DFT-LDA gives TaWMo in Fmm2 (remark: doubtful: it includes the strain energy of another functional's geometry) an enthalpy of formation of -0.06 eV per atom. Experiment gives GaSe (phase not stated) a formation enthalpy of -145 kJ/mol (single crystal, 298.15 K, combustion and synthesis calorimetry). DFT-LDA gives 3R-GaSe (remark: doubtful: it includes the strain energy of another functional's geometry) an enthalpy of formation of -0.57 eV per atom. DFT (PBEsol) gives Ta4Nb4C7P in Imm2 an enthalpy of formation of -0.28 eV per atom. When Si3N4 (P63/m) is measured, the formation enthalpy is -828 kJ/mol (powder, 298.15 K, fluorine combustion calorimetry). r2SCAN meta-GGA predicts that beta-Si3N4 in P63/m (remark: doubtful) has an enthalpy of formation of -1.33 eV per atom. DFT-LDA gives a 2D sheet of orthorhombic GeSe (1 layer thick) (remark: doubtful: it includes the strain energy of another functional's geometry) an enthalpy of formation of -0.10 eV per atom. DFT (PBEsol) predicts that In3Ga2Al2As7 in R3m has an enthalpy of formation of -0.27 eV per atom. r2SCAN meta-GGA predicts that TaWMo3 in Cm (remark: doubtful: it includes the strain energy of another functional's geometry) has an enthalpy of formation of -0.07 eV per atom. AM05 gives ordered In0.25Al0.125Ga0.625As in Cm (remark: doubtful: it includes the strain energy of another functional's geometry) an enthalpy of formation of -0.29 eV per atom. DFT (PBEsol) predicts that a 2D sheet of ordered MoReSe0.5S3.5 has an enthalpy of formation of -0.63 eV per atom. PBE+D3(BJ) predicts that In3GaSe4 in Pm has an enthalpy of formation of -0.49 eV per atom. PBE+rVV10L gives MoReS2Te2 in Cm (remark: doubtful: it includes the strain energy of another functional's geometry) an enthalpy of formation of -0.34 eV per atom. DFT (PBEsol) gives Ba4Mg2P3Cl3 in C2/m an enthalpy of formation of -1.36 eV per atom.